| crystal | space group | case | functional | remark | result | measured |
|---|---|---|---|---|---|---|
| Co3Si | P6_3/mmc | uniaxially strained by +1% along [0001] | HSE | - | atomic volume 10.0 Å3/atom | - |
| Tl4SSe | C2/m | - | r2SCAN+rVV10 | - | shortest center-to-vertex distance in the S coordination polyhedron 2.909 Å; longest S bond length in the first coordination shell 2.944 Å | - |
| Mg2LuSbO6 | R3 | - | HSE | - | computed smallest valence-to-conduction band gap at the same k-point 5.410 eV; reciprocal of the direction-averaged inverse hole effective mass 2.591 m_0 | - |
| In4BiTe3 | I4/mmm | - | GGA-PBEsol | - | atomic volume 29.3 Å3/atom | - |
| Co2Pd2GaSb | P-6m2 | - | GGA-PBEsol | - | density of electronic states g(E) within roughly 0.2 eV on either side of the Fermi level 0.771 states/eV per atom | - |
| C5N4 | R3c | - | rev-vdW-DF2 | - | median optical transition energy 7.928 eV | - |
| FeCoPd4Pt10 | C2/m | - | HSE | - | density of electronic states g(E) within roughly 0.4 eV on either side of the Fermi level 0.557 states/eV per atom; spin polarisation in the vicinity of the Fermi level -12.86 %; maximum site-projected spin moment 3.744 μB | - |
| Sn4Zn4Te3Se5 | Cmm2 | Cmm2 ordered phase, 25% dissimilar pairs | MACE-MPA-0 (machine-learned potential) | doubtful: it includes the strain energy of another functional's geometry | configurational energy relative to the ordered Cmm2 structure containing 58% unlike pairs 2.150 meV/atom | - |
| Zn5MnPt6 | Immm | - | GGA-PBEsol | not the ground state; without LO-TO splitting | maximum zone-center phonon frequency (no LO-TO splitting) 235 1/cm | - |
| V2GaC | P6_3/mmc | - | GGA-PBEsol | - | enthalpy of formation -0.60 eV/atom | - |
| Cu4Hf2Te5S | Cm | - | LAK | - | computed bandgap 0.47 eV | - |
| KSrGeO3F | P-6m2 | - | LAK | - | enthalpy of formation -2.39 eV/atom | - |
| ReCo2Ge | Fm-3m | - | PBEsol+DMFT | - | largest lasting magnetic moment of any d shell in the paramagnetic regime 0.469 μB; maximum short-time (τ = 0) d-shell moment 1.462 μB; quasiparticle mass enhancement factor m*/m_b 1.473 | - |
| 3R beta-CuCNS | - | uniaxially strained by +1.6% along [11-20] | WC | - | reciprocal of the direction-averaged inverse hole effective mass 0.775 m_0 | - |
| TiMoMn4 | F-43m | (001) in-plane biaxial strain of +1.6%, no out-of-plane cell relaxation | r²SCAN | - | mean nearest-neighbor separation 2.484 Å; shortest center-to-vertex distance in the Mo coordination polyhedron 2.771 Å; longest Mo bond length in the first coordination shell 2.911 Å | - |
| GdGa2 | P6/mmm | +2% uniaxial strain along [1-100] | PET-OMat-S (machine-learned potential) | - | atomic volume 21.8 Å3/atom | unstrained GdGa2 (P6/mmm): volume 21.30 Å³/atom (diffraction) |
| Pt2NiSi3 | R3m | biaxially strained by -2% in the (11-20) plane | r²SCAN | - | strain along the (11-20) plane normal 2.824 % | - |
| Na2NiH4 | I4/mmm | - | r²SCAN | - | compression modulus 44 GPa | - |
| VIn3O6 | R3 | alternating spin-up and spin-down (10-10) planes | mBEEF | doubtful: it includes the strain energy of another functional's geometry | relative energy vs. FM start -42.25 meV per V atom | - |
| GdVO4 | I41/amd | -0.8% uniaxial strain along [001] | HSE | - | maximum site-projected spin moment 6.843 μB | - |
| RuPt2CoGe2 | P-6m2 | - | r²SCAN | - | density of electronic states g(E) within roughly 0.2 eV on either side of the Fermi level 0.821 states/eV per atom | - |
| Pd3Ag2Sn | Cmmm | - | GGA-PBEsol | without LO-TO splitting | maximum zone-center phonon frequency (no LO-TO splitting) 196 1/cm | - |
| ZrSe3 | Cmcm | - | HSE06+D3(BJ) | - | computed bandgap 1.04 eV | ZrSe3 (ZrSe3 type, P21/m): optical gap 1.25 eV |
| AgCuS | Cmcm | -1% biaxial strain in the (001) plane | r²SCAN | - | atomic volume 18.2 Å3/atom | unstrained AgCuS (Cmcm): volume 18.00 Å³/atom (diffraction) |
| Y2OS2 | P4/nmm | - | r²SCAN | doubtful: it includes the strain energy of another functional's geometry | enthalpy of formation -2.88 eV/atom | - |
| YScCu2O4 | P-3m1 | - | GGA-PBEsol | - | VRH shear modulus G 37.96 GPa; polycrystalline Young's modulus (Hill) 104.2 GPa; elastic stiffness constant C11 193.7 GPa; elastic stiffness constant C12 72.62 GPa; elastic stiffness constant C13 102.5 GPa | - |
| ReFe5Ni | R3m | - | r²SCAN | doubtful | enthalpy of formation 0.11 eV/atom | - |
| C12H12S4 | P2_1/c | at 2 GPa | rVV10 | doubtful: the cell isn't fully relaxed; without LO-TO splitting | maximum zone-center phonon frequency (no LO-TO splitting) 3041 1/cm | - |
| In7GaSb5As3 | P3m1 | - | PET-OMat-S+D3(BJ) (machine-learned potential) | - | VRH shear modulus G 17.85 GPa; polycrystalline Young's modulus (Hill) 47.18 GPa; elastic stiffness constant C11 69.31 GPa; elastic stiffness constant C12 36.23 GPa; elastic stiffness constant C13 23.68 GPa; elastic stiffness constant C33 91.24 GPa | - |
| PbZrSn2O7 | P2_1/m | - | GGA-PBEsol | doubtful | electron band mass 0.85 m_0 | - |
| Sc4Mn4PbSi3 | I4mm | spin-polarized, FM | rMS-RPBEl | - | density of electronic states g(E) within roughly 0.4 eV on either side of the Fermi level 0.628 states/eV per atom; spin polarisation in the vicinity of the Fermi level -15.70 %; maximum site-projected spin moment 2.341 μB | - |
| ZnInPSe | R3m | - | MACE-MPA-0+D3(BJ) (machine-learned potential) | - | elastic stiffness constant C44 21.75 GPa; isotropic Poisson ratio (VRH) 0.335; polycrystalline longitudinal elastic wave velocity v_l 4.513 km s⁻¹; S-wave velocity of the polycrystalline material 2.250 km s⁻¹; θ_D from elastic constants 259.4 K | - |